| compound | space group | functional | E<sub>f</sub> [eV per atom] | measured |
|---|---|---|---|---|
| Al2Se3 | Cc | HSEsol | -0.98 | Al2Se3 (phase not stated): formation enthalpy -129 kcal/mol, or -1.119 eV/atom (298 K) |
| GaI<sub>3</sub> | R-3, No. 148 | r2SCAN+D4 | -0.44 | GaI3 (orthorhombic): formation enthalpy -238.9 kJ/mol, or -0.619 eV/atom |
| Hg3Nb2Se4 | Imm2 | r2SCAN | -0.66 | - |
| Rb<sub>2</sub>CoPdCl<sub>6</sub> | P4/mmm, No. 123 | r2SCAN+U+rVV10 | -1.44 | - |
| Al(HF<sub>2</sub>)F<sub>2</sub> | R3, No. 146 | r2SCAN | -3.10 | - |
| EuVO<sub>2</sub>N | P4/mmm, No. 123 | r2SCAN | -2.35 | - |
| CoPtO4 | Pmn21 | r2SCAN | -0.84 | - |
| xenotime-type LuPO<sub>4</sub> | - | HSE06 | -3.14 | formation enthalpy -1956 kJ/mol (powder, 298.15 K, oxide-melt solution calorimetry) |
| Na<sub>2</sub>Li<sub>2</sub>TeO<sub>5</sub> | C2/m, No. 12 | r2SCAN+rVV10 | -1.81 | - |
| NaNb2O4 | P-6m2 | r2SCAN | -2.55 | - |
| Zr3FeAl3Si2 | P-62m | r2SCAN | -0.64 | - |
| Mn14Ni8Si7 | Fm-3m | r2SCAN+rVV10 | -0.38 | - |